First-principles data

formula	space group	system	theory	remark	result	lab value
CaC2-type BaC<sub>2</sub>	-	-	RPBE	-	formation enthalpy 0.02 eV per atom	formation enthalpy -74.9 kJ/mol (298.15 K)
jeppeite (K2Ti6O13)	C2/m	-	revTPSS	-	volume per atom 12.8 Å^3/atom	volume 12.73 Å³/atom (diffraction)
monoclinic LiN<sub>3</sub>	C2/m	-	PBE+D3	-	formation enthalpy -0.18 eV per atom	formation enthalpy 10.79 kJ/mol (thermochemical measurement)
tetragonal AuI	P4<sub>2</sub>/ncm	-	B3LYP	it relaxed far from the starting structure	a-axis length 5.532 Å; unit-cell edge length c 21.213 Å	a = 4.36 Å (AuI type, tetragonal)
spinel HgCr<sub>2</sub>S<sub>4</sub>	-	-	vdW-DF-cx	without LO-TO splitting	top zone-centre optical mode 376 1/cm	-
alpha-CuN<sub>3</sub>	-	-	r²SCANh	-	computed minimum direct band gap 2.33 eV	band gap 4.17 eV
Ba3NiTa2O9	P-3m1	-	revPBE+D3	-	ε<sub>inf</sub> 5.33	-
hcp Ru	P6<sub>3</sub>/mmc	-	vdW-DF-cx	-	C<sub>33</sub> 701 GPa; C<sub>44</sub> 203 GPa; C<sub>66</sub> 209 GPa	C33 624 GPa (hexagonal, single crystal, 298 K), C44 180.6 GPa (hexagonal, single crystal, 298 K), C66 187.4 GPa (hexagonal, single crystal, 298 K)
K2B4O7	P-1	-	GGA-PBE	-	formation enthalpy -2.39 eV per atom	K2B4O7 (phase not stated): formation enthalpy -796.9 kcal/mol (polycrystal, 298 K, solution calorimetry)
C14 ScFe2	P63/mmc	-	MACE-MPA-0 (a learned potential that was trained on PBE), at its own relaxed structure and not DFT's	-	formation enthalpy -0.24 eV per atom	-
orthorhombic Re<sub>2</sub>P	Pnma	-	rVV10	-	C<sub>33</sub> 469 GPa; C<sub>44</sub> 196 GPa; C<sub>66</sub> 167 GPa	-
CsGeI3	R3m	on the r2SCAN+rVV10 structure	G₀W₀@HSE06	-	computed minimum direct band gap 1.52 eV	band gap 1.53 eV
tetragonal Li<sub>2</sub>PbGeS<sub>4</sub>	I-42m	r²SCAN-relaxed geometry	r²SCANh	-	computed E<sub>gap</sub> 3.16 eV	band gap 2.41 eV
antifluorite Mg<sub>2</sub>Sn	Fm-3m	r²SCAN-relaxed geometry	r²SCAN with independent particles and G0W0's gap, where absorption reaches 1 per μm	by direct transitions alone, 1.68 eV above the indirect gap	computed E<sub>g</sub> (optical) 2.12 eV	band gap 0.21 eV (antifluorite, 298 K)
hexagonal CrH	P6<sub>3</sub>/mmc	-	optB88-vdW	-	spin moment at the Cr site 0.00 μ_B	-
cubic GdPd<sub>3</sub>	Pm-3m	-	PBE+D3	-	a-axis length 4.086 Å	a = 4.085 Å (304 K, X-ray diffraction)
triclinic NaYbP<sub>2</sub>S<sub>6</sub>	P-1	-	GGA-PBE	-	spin moment at the Yb site 0.53 μ_B	-
Ba6BiB3S12	P21/c	-	PBE+D3	-	computed minimum direct band gap 2.48 eV	-
orthorhombic ZnSiN<sub>2</sub>	Pna2<sub>1</sub>	-	revPBE+D3	-	a-axis length 5.223 Å; b-axis length 6.243 Å; unit-cell edge length c 5.023 Å	a = 5.246, b = 6.28, c = 5.022 Å (powder XRD, on the paper's own axes)
SrGe2	P-3m1	-	r²SCAN-L	-	formation enthalpy -0.54 eV per atom	-
orthorhombic BaTi<sub>4</sub>O<sub>9</sub>	Pmmn	-	r²SCAN	-	formation enthalpy -3.37 eV per atom	-
tetragonal copper(II) metaborate	I$\bar{4}$2d, #122	-	RPBE	of the electrons alone, at long wavelengths	RI 2.24; birefringence magnitude 0.175	refractive index 1.75 (at 589 nm), size of the birefringence 0.0031 (at 800 nm, 293 K, static birefringence at the 1.55 eV probe energy)
tetragonal BaMn<sub>2</sub>P<sub>2</sub>	I4/mmm	-	BEEF-vdW	-	computed minimum direct band gap 0.25 eV	-
tetragonal NaInTe<sub>2</sub>	I4/mcm	-	AM05	-	formation enthalpy -0.56 eV per atom	-